First-principles data

Task: estimate the LDA result for NaLiHgTe2 (I-4m2).
Answer: formation energy -0.61 eV per atom

Task: estimate the SCAN result for AlB2-type MgB$_{2}$.
Answer: formation energy -0.16 eV per atom
As measured, MgB2 (P6/mmm) has a formation enthalpy of -55.66 kJ/mol (calorimetry).

Task: estimate the PET-OMat-S (machine-learned potential) result for Sc$_{5}$PdSi$_{4}$ (No. 123) (remark: doubtful: the cell's symmetry or starting geometry may have kept it from a lower structure).
Answer: formation energy -0.56 eV per atom

Q: What does MACE-MPA-0 (machine-learned potential) give for Sn$_{3}$PtNi$_{12}$ (No. 123)?
A: The formation energy is -0.14 eV per atom.